Computed values

Within HISS, CsCuZrS₃ in Cmcm (using the r²SCAN-relaxed structure) is found to have a calculated smallest direct band-gap energy E_g,dir of 1.89 eV. Experiment gives CsCuZrS3 (Cmcm) a band gap of 1.42 eV (diffuse reflectance).
Within PBE+D3, MAX-phase chromium aluminum carbide is found to have a single-crystal elastic constant C33 of 380 GPa, a single-crystal elastic constant C44 of 146 GPa and a single-crystal elastic constant C66 of 149 GPa.
FeOCl in Pmmn was studied in optB86b-vdW, under hydrostatic pressure, where its bulk modulus K equals 30 GPa. Experimentally, FeOCl (Pmmn) has a bulk modulus of 45 GPa (FeOCl type, 6 K, XRD equation of state).
scheelite-type sodium periodate was studied in r2SCAN+D3 (remark: of the electrons alone, at long wavelengths), where its index of refraction equals 1.74 and its n_max − n_min equals 0.0495. In experiments on it, the refractive index is 1.743 (powder, at 589 nm, along c, grain immersion in white light).
Within r2SCAN+rVV10 with independent particles and HSE06's gap, where absorption reaches 1 per μm, Zn2In2S5 in R3m (on the r2SCAN+rVV10 structure) is found to have a calculated E_g,opt of 0.94 eV. Measurements on it find a band gap of 2.62 eV (IIIa, 300 K, direct, E perpendicular to c, reflection).
B2 HfCo in Pm-3m was studied in vdW-DF3-opt2, where its cell volume per atom equals 15.2 Å³ per atom. When it is measured, the volume is 15.84 Å³/atom (diffraction).
CsBa₂SnS₄Cl in P2₁/c was studied in r2SCAN+D4, where its lattice parameter along the a axis equals 10.005 angstrom, its unit-cell parameter b equals 8.862 angstrom, its c equals 12.604 angstrom and its unit-cell angle β equals 90.81 degrees.
Within DFT (LDA), AlB2-type chromium diboride is found to have a bulk modulus K of 296 GPa. Measurements on CrB2 (P6/mmm) find a bulk modulus of 240.2 GPa (single crystal, 300 K, rectangular parallelepiped resonance).